Computed values

Q: What does DFT (PBEsol) give for Y2C (R-3m)?
A: The cell volume per atom is 22 Å3/atom.
Measurements on it find a volume of 22.71 Å³/atom (diffraction).

Q: What does r2SCAN+rVV10 give for BiSi3Te6 (C2/m)?
A: The cell volume per atom is 33 Å3/atom.

Q: What does r2SCAN+rVV10 give for MgSc2HfTe6 (Fdd2)?
A: The cell volume per atom is 30 Å3/atom.

Task: estimate the r2SCAN+rVV10 result for ordered MgZr0.5Ti0.5N2 (P2/m).
Answer: cell volume per atom 11 Å3/atom

Task: estimate the r2SCAN meta-GGA result for Cd2TaNbO7 (Imma).
Answer: cell volume per atom 13 Å3/atom

Q: What does r2SCAN+rVV10 give for BaIr2As2 (I4/mmm)?
A: The cell volume per atom is 21 Å3/atom.

Q: What does r2SCAN+rVV10 give for ordered Sn0.125Si0.875 (I-42m)?
A: The cell volume per atom is 22 Å3/atom.

Q: What does r2SCAN meta-GGA give for CsYSc4Zr2N8 (P2_1/m)?
A: The cell volume per atom is 14 Å3/atom.